First-principles data

Cr3Co (Cmcm)
functional: PET-OMat-S (machine-learned potential)
remark: without LO-TO splitting
highest phonon wavenumber at q = 0 (without LO–TO splitting): 316 1/cm

Ag2CuPO4 (P1), +1.6% strain along [001], no Poisson relaxation
functional: ωB97X
calculated band gap: 6.8 eV

Ag2InBS4 (I-4)
functional: PET-OMAD-S (machine-learned potential)
V/N: 20 Å³/atom

IrI3 (R-3)
functional: HSE
calculated Eg (direct): 2.449 eV

SrAuZn2Ga (I4mm)
functional: PBEsol+D3(BJ)
density of electronic states g(E) within roughly 0.2 eV on either side of the Fermi level: 0.472 states/eV per atom

MnAgIn2Te4 (I-42m)
functional: LDA
remark: doubtful: it includes the strain energy of another functional's geometry
formation energy from the elements: 0.0 eV per atom

Pt2Ni2GeSi3 (Pm)
functional: LAK
density of electronic states g(E) within roughly 0.2 eV on either side of the Fermi level: 0.248 states/eV per atom

RbKTiCl6 (I-4), with the lattice vectors of RbKZrCl6
functional: RS-DDH+SOC
calculated Eg (direct): 5.028 eV

BaSe6 (C2/c)
functional: HSE
calculated band gap: 0.4 eV

NbPt3 (I4/mmm), (001) in-plane biaxial strain of +2.4%
functional: GGA-PBEsol
Fermi-surface average of vF: 4.474 10⁵ m/s
strain-induced change in total energy: 17.44 meV/atom
mean in-plane stress σ∥ (positive = tensile): 8.015 GPa

TaCrW (P-4m2)
functional: r²SCAN
formation energy from the elements: 0.1 eV per atom

Na4K2I5Cl (C2/m)
functional: GGA-PBEsol
formation energy from the elements: -1.5 eV per atom

La8Sb3As2S3 (C2/m), +1% uniaxial deformation along [001]
functional: GGA-PBEsol
calculated band gap: 0.0 eV

rhombohedral BiFeO3, [1-100]–[11-20] shear strain: +5.4%
functional: r2SCAN+rVV10
largest local spin magnetic moment μ_spin: 3.876 μ_B
expt.: unstrained BiFeO3 (rhombohedrally distorted perovskite, R3c): ordered moment 4.11 μB (single crystal, for Fe)

CsRbMnCl4Br2 (I-4m2)
functional: r²SCAN
largest local spin magnetic moment μ_spin: 3.138 μ_B

Co9AgCu2 (P-1), ordered P-1 structure with 50% unlike-atom pairs
functional: MACE-MPA-0 (machine-learned potential)
V/N: 12 Å³/atom